Simulation summary

With hybrid DFT (HSE06), we obtain for monoclinic Ga2 Nb1 V2 (C2/m, No. 12) a density of states within about 0.2 eV of the Fermi level of 0.378 states/eV per atom.

Calculations on cadmium incorporated on the silicon sublattice (CdSi) in tetragonal Si1 Zr2 (I4/mcm, No. 140) (dopant: Cd, 12.5%) with DFT (PBEsol) yield a density of states within about 0.4 eV of the Fermi level of 0.718 states/eV per atom.

Calculations on a neutral Ga vacancy (3-fold site) in LaPdGa5 (P4/mmm) (28-atom cell) with DFT (r2SCAN) yield a density of states within about 0.4 eV of the Fermi level of 0.367 states/eV per atom.

With DFT (r2SCAN), we obtain for platinum incorporated on the palladium sublattice (PtPd) (5-fold site) in orthorhombic Al1 Pd3 Si4 Sr2 (C222, No. 21) (1 out of 9) a lattice constant a of 5.963 Å, a lattice constant b of 5.984 Å, a lattice constant c of 10.45 Å, a mean distance from the doped site to its 5 nearest neighbours of 2.453 Å and a change in volume per atom of -0.014 %.

With HISS, we obtain for a (100) slab of orthorhombic Cu2 Sr2 Zn1 (Immm, No. 71) (d_slab = 4.2 Å) (remark: doubtful) a density of states within about 0.2 eV of the Fermi level of 0.416 states/eV per atom.

With DFT (r2SCAN), we obtain for Y2CdGe2 (P4/mbm) a lattice constant a of 7.307 Å and a lattice constant c of 4.189 Å.

Calculations on Al substituting for Cu (site 1 of 2) in Cu3AsS4 (I-42m) (1 in 12) with hybrid DFT (HSE06) yield a density of states within about 0.4 eV of the Fermi level of 0.107 states/eV per atom.

With DFT (PBEsol), we obtain for a neutral missing bismuth atom (VBi) (8-fold site) in tetragonal Ba5 Bi2 O2 (P4/mmm, No. 123) (36-atom cell, μ_i = μ_i(pure element)) a defect formation energy of 3.0 eV.

Calculations on a (010) slab of monoclinic Al5 As4 N1 (Cm, No. 8) (d_slab = 7.7 Å) with PET-MAD-S 1.6 (machine-learned potential) yield a surface energy of 0.7 J/m2.

With M11, we obtain for a neutral oxygen self-interstitial (O_{i}) in rhombohedral Cd2 In1 O6 Sb1 (R3, No. 146) (30-atom simulation cell) a computed widest gap near the Fermi level of 8.416 eV and a computed gap between filled and empty levels of 8.416 eV.

Calculations on a (10-10) slab of rhombohedral F6 Rh1 Zn1 (R-3, No. 148) (d_slab = 7.2 Å) with hybrid DFT (HSE06) (remark: doubtful: this k-mesh is coarse for a metal) yield an ionization energy of 9.4 eV.

Calculations on tetragonal Al4 Rh2 Ru4 Ta1 Ti1 (I4mm, No. 107) with DFT-LDA (remark: doubtful: it includes the strain energy of another functional's geometry) yield an energy of formation of -0.8 eV/atom.

With HSE12, we obtain for a (100) slab of orthorhombic In1 Rh3 (Pmmn, No. 59) (d_slab = 4.5 Å) a density of states within about 0.2 eV of the Fermi level of 0.394 states/eV per atom.

With DFT (r2SCAN), we obtain for A15 Nb3Au a lattice constant a of 5.216 Å. When Nb3Au (Pm-3n) is measured, a = 5.2 Å (experimental value quoted from earlier compilations).

Calculations on a nanosheet of rhombohedral Cl2 Co1 O8 (R-3, No. 148) (2L) with rVV10 yield a net moment of 0.3 μB/atom.

Calculations on antimony incorporated on the platinum sublattice (SbPt) in monoclinic Cs1 F6 H1 Pt1 (C2, No. 5) (1 out of 4) with BLYP yield a net spin moment of the cell of 1 μB and a largest spin moment on one atom of 0.309 μB.

Calculations on a (100) slab of tetragonal Al2 As1 B1 P2 (I-4m2, No. 119) (d_slab = 3.6 Å) with DFT (PBEsol) yield an electron affinity of 3.6 eV.

With hybrid DFT (HSE06), we obtain for a neutral Rb vacancy in Rb2PbTe2 (Ibam) (30-atom cell) a computed widest gap near the Fermi level of 1.669 eV, a computed gap between filled and empty levels of 0.239 eV, a net spin moment of the cell of 1 μB and a largest spin moment on one atom of 0.147 μB.

Calculations on a (101) slab of tetragonal Al1 Rh5 Ti4 (P4/mmm, No. 123) (d_slab = 8.6 Å) with DFT (PBEsol) yield a density of states within about 0.2 eV of the Fermi level of 0.893 states/eV per atom.

Calculations on a neutral yttrium self-interstitial (Y_{i}) in rhombohedral C3 N1 S4 Y8 (R-3m, No. 166) (32-atom simulation cell) with DFT (PBEsol) yield a density of states within about 0.4 eV of the Fermi level of 0.232 states/eV per atom.

With hybrid DFT (HSE06), we obtain for a (11-20) slab of trigonal Co2 Ni1 Ru3 (P3m1, No. 156) (d_slab = 7.9 Å) a computed band gap of 0.0 eV.

Calculations on tantalum incorporated on the indium sublattice (TaIn) in rock-salt InAs (1 out of 16) with mBEEF (remark: doubtful: it includes the strain energy of another functional's geometry) yield a substitution energy of -0.1 eV.

Calculations on arsenic incorporated on the antimony sublattice (AsSb) (site 1 of 2) in trigonal Al1 In5 P4 Sb2 (P3m1, No. 156) (1 out of 6) with r²SCAN+D3(BJ)-ATM yield a computed gap between filled and empty levels of 0.000 eV.

With SevenNet-l3i5 (machine-learned potential), we obtain for rhombohedral F6 K1 Rh1 (R-3m, No. 166) an energy of formation of -1.9 eV/atom.